According to r2SCAN, LiBaBO3 (space group P21/c) has an average volume per atom of 13 A^3/atom. As measured, LiBaBO3 (P21/c) has a volume of 12.51 Å³/atom (diffraction).

At the r2SCAN level, orthorhombic Cu<sub>2</sub>Ga<sub>3</sub>Mg (space group Immm) shows a formation enthalpy of -0.1 eV per atom.

At the r²SCAN+rVV10 level, cubic BiK<sub>3</sub>O<sub>3</sub> (space group P2<sub>1</sub>3) shows a ρ of 4.39 g/cm^3, an energy relative to competing phases of -75 meV atom⁻¹ and a cohesive energy per atom of 3.53 eV per atom.

According to r²SCAN+rVV10, the (110) face of chalcopyrite cadmium tin phosphide (space group I-42d) has a VBM depth below vacuum of 5.5 eV.